{"compound": "yttrium hypocarbide electride", "method": "DFT-LDA", "volume [Å³/atom]": 21.5, "expt.": "volume 22.71 Å³/atom (diffraction)"}
{"compound": "ordered Ge1.5Si1.5C", "space_group": "R3m", "system": "As-for-Si substitution (AsSi) (next to 3 C and 1 Si), 1 in 12", "method": "DFT (PBE)", "cell length a [angstrom]": 3.605, "c [angstrom]": 35.73, "average bond length at the dopant site (4 nearest neighbors) [angstrom]": 2.383, "relative change in volume per atom [%]": 2.263}
{"compound": "Mo2S3Se", "space_group": "Cm", "system": "sheet, 1 layer", "method": "DFT-LDA", "remark": "doubtful", "ionization potential (IP) [eV]": 6.25}
{"compound": "tungsten(IV) sulfide", "system": "neutral S on the W site (SW) in a sheet, 36-atom cell, W-rich", "method": "DFT-LDA", "remark": "doubtful: it includes the strain energy of another functional's geometry", "E_form [eV]": 7.30}
{"compound": "Nb3CN2", "space_group": "Immm", "method": "PET-MAD-S 1.6 (machine-learned potential)", "E_f [eV/atom]": -1.03}
{"compound": "ordered NaBr0.25Cl0.75", "space_group": "Pm-3m", "method": "DFT (PBE)", "static dielectric constant κ": 7.2}
{"compound": "ordered Mg0.8Zn0.2S(100)", "space_group": "C2/m", "system": "21.2 Å film", "method": "vdW-DF-cx", "ionization potential (IP) [eV]": 4.92}
{"compound": "CuAl2-type chromium diantimonide(101)", "space_group": "I4/mcm", "system": "8.5 Å film", "method": "DFT (PBEsol)", "calculated bandgap [eV]": 0.00, "expt.": "bulk CrSb2 (Pnnm): band gap 0.14 eV (200 to 260 K, thermal gap, resistivity versus temperature)"}
{"compound": "Zn2ScGa3O8", "space_group": "R-3m", "method": "r2SCAN+D3(BJ)", "E_f [eV/atom]": -2.31}
{"compound": "LaYRu6B4", "space_group": "P6/mmm", "method": "DFT (PBE)", "E_f [eV/atom]": -0.42}
{"compound": "Cd5Hg2ZnSe8", "space_group": "Cm", "method": "DFT (PBEsol)", "E_f [eV/atom]": -0.48}
{"compound": "ThCr2Si2-type YIr2Si2(100)", "system": "6.0 Å film", "method": "DFT (PBE)", "remark": "doubtful", "N(E) within ~0.2 eV of EF [states/eV per atom]": 0.485}
{"compound": "ordered Mg0.25Zn0.75O(11-20)", "space_group": "P3m1", "system": "8.1 Å film", "method": "DFT (PBEsol)", "calculated Eg^dir [eV]": 1.645, "expt.": "Mg0.25Zn0.75O (alloy, P63mc): band gap 3.83 eV (film, optical absorption)"}
{"compound": "ScBi2GaO6", "space_group": "R3", "method": "DFT (PBEsol)", "calculated maximum bandgap in the neighbourhood of the Fermi energy [eV]": 2.997, "calculated HOMO-LUMO gap [eV]": 2.997}
{"compound": "wurtzite gallium monophosphide(10-10)", "space_group": "P63mc", "system": "13.3 Å film", "method": "PET-OMat-S (machine-learned potential)", "specific surface energy [J/m²]": 0.65, "expt.": "GaP (F-43m): surface energy 0.94 J/m² ((110) face, fracture energy, fracture experiments)"}
{"compound": "WMoSe3Te", "space_group": "P3m1", "system": "neutral missing W atom (VW), 24-atom cell", "method": "WC", "remark": "doubtful: the moment doesn't fit the electron count, so bands are partly filled on this k-mesh", "total spin magnetic moment of the cell [μB]": 1.129, "maximum spin magnetic moment on a single atom [μB]": 0.134}
{"compound": "HfVO4", "system": "ultrathin sheet", "method": "DFT (PBEsol)", "net spin moment [Bohr magnetons per atom]": 0.17}
{"compound": "LiGaSe2", "space_group": "I-42d", "method": "MACE-MPA-0 (machine-learned potential)", "E_f [eV/atom]": -0.93}
{"compound": "InSb", "system": "(110) film, about 12 Å thick, with Bi for the outermost Sb", "method": "PBE+D3(BJ)", "ionization potential (IP) [eV]": 3.98}
{"compound": "Hg5S2Se2Te", "space_group": "Imm2", "method": "Stillinger-Weber (force field)", "bulk modulus B0 [GPa]": 54}
{"compound": "Au3Mg2(0001)", "space_group": "P-3m1", "system": "16.8 Å film", "method": "PBE+D3(BJ)", "work function φ [eV]": 3.39}
{"compound": "GaAlB2N4", "space_group": "P3m1", "system": "Cd substituting for Ga, 1 in 4", "method": "DFT (PBE)", "remark": "doubtful", "total spin magnetic moment of the cell [μB]": 0.003, "maximum spin magnetic moment on a single atom [μB]": 0.000}
{"compound": "ordered Hf0.5Ti0.5Te2", "space_group": "P-3m1", "system": "Nb-for-Hf substitution (NbHf), 1 in 4", "method": "r2SCAN+rVV10", "substitution energy E_sub [eV]": 1.48}
{"compound": "Sr2TiNbO6", "space_group": "I4/m", "method": "DFT (PBEsol)", "cell length a [angstrom]": 5.574, "c [angstrom]": 7.944}